Nb₅Mo₃ (space group P4/mmm) | PET-OMat-S (machine-learned potential) | isotropic shear modulus μ (Hill approximation) 45.54 GPa | aggregate Young's modulus Y (VRH) 126.9 GPa | elastic modulus C11 313.1 GPa | elastic modulus C12 143.5 GPa | elastic modulus C13 142.2 GPa | elastic modulus C33 300.8 GPa
Fe3GaZn2 (space group P6/mmm) | PBEsol (remark: not the ground state) | bulk modulus B0 100 GPa
hexagonal SrAl₂O₄ (space group P6₃22) | PBEsol | atomic volume 13.9 A^3/atom [lab value: SrAl2O4 (P21): volume 13.71 Å³/atom (diffraction)]
Zr₂TiSe₃H₃I₃ (space group Cm) | HSE06+D3 | largest normal-mode wavenumber at the simulation cell's Brillouin-zone center 1156 cm⁻¹ | energy relative to the composition-weighted average of ZrSeHI and TiSeHI in their R3m forms 10.90 meV per atom
AgCuCdSnSeS₃ (space group P1), +3% (010) biaxial strain, out-of-plane dimension fixed | r²SCAN+D3(BJ)-ATM | energy relative to the unstrained structure 17.10 meV per atom | half-trace of the in-plane stress tensor (compression negative) 3.680 GPa
MoVS2Se2 (space group P3m1), at 2 GPa | LDA | calculated electronic band gap 0.00 eV
Nb₂Os (space group P-3m1) | LDA | atomic volume 15.9 A^3/atom
Sr₂GeO₄ (space group Fddd) | rigid-ion Morse (force field) | atomic volume 16.6 A^3/atom
MgTaRh₂ (space group Fm-3m) | SG4 | minimum optical phonon frequency ω_min at the Γ point (imaginary modes negative) 158.6 cm⁻¹
La₂FeZnO₆ (space group R-3), under an applied pressure of 5 GPa | PBEsol | atomic volume 11.1 A^3/atom
Pd₃Au (space group I4/mmm), biaxial ε∥ = -1.5%, (100) plane | PBEsol | atomic volume 15.0 A^3/atom
ordered ZnSn₀.₅Si₀.₅As₂ (space group I-42m) | HSE06 | atomic volume 23.4 A^3/atom